Simulation summary

In experiments on CdS (F-43m), the electronic permittivity is 5.27 (zincblende). Calculations on zinc-blende CdS in F-43m with r2SCAN, on the structure from HSE06 yield an electronic permittivity in r2SCAN of 5.50. With r2SCAN, we obtain for a (011)-oriented K2Mg2O3 surface in P21/c, monoclinic a surface energy of 0.7 J/m². With an optimally tuned hybrid (PBE-based), we obtain for La4O4Se3 in Amm2, orthorhombic a tuned share of exact exchange at short range of 29.6 % and a spread of the Wannier function that it's tuned on of 2.69 Å². Experiment gives ZnGa2O4 (Fd-3m) a thermal conductivity of 22.1 W/(m K) (single crystal, 295 K, laser flash diffusivity). With HSE06, we obtain for cubic spinel ZnGa2O4 (temperature: 300) a lattice thermal conductivity in its best direction at 300 K by the Boltzmann equation in HSE06 of 23.43 W/(m K), a mean lattice thermal conductivity with one isotope of each element at 300 K by the Boltzmann equation in HSE06 of 23.80 W/(m K), a share of the heat-carrying phonons' scattering that is by four-phonon collisions at 300 K by the Boltzmann equation in HSE06 of 3.8 %, a free path beyond which half of the heat is carried at 300 K by the Boltzmann equation in HSE06 of 181.8 nm, a lattice thermal conductivity along a at 300 K by the Boltzmann equation in HSE06 of 23.43 W/(m K) and a lattice thermal conductivity along b at 300 K by the Boltzmann equation in HSE06 of 23.43 W/(m K). Calculations on Ca3(BO3)2 in R-3c, rhombohedral with HSE06 yield a calculated band gap of 6.8 eV. With r2SCAN, we obtain for La5Bi4Se in Immm, orthorhombic a net magnetic moment of 0.0 μB per atom. With r2SCAN, we obtain for Ca3La3Pt4 in Amm2, orthorhombic a formation energy of -1.0 eV per atom. Calculations on the (211) surface of Ta8Ru in I4/mmm with r2SCAN+rVV10 yield a work function of 4.3 eV. With PBEsol, we obtain for RuSn2 in I4/mcm a net magnetic moment of 0.0 μB per atom. Calculations on the (211) surface of LiAlSi in F-43m with r2SCAN (remark: may be polar) yield a surface energy of 1.2 J/m². With r2SCAN, we obtain for the (10-10) surface of Cu5In in P-62m a surface energy of 1.4 J/m². Calculations on a (111)-oriented L12 MnPd3 surface in Pm-3m, cubic with r2SCAN yield a work function of 4.7 eV.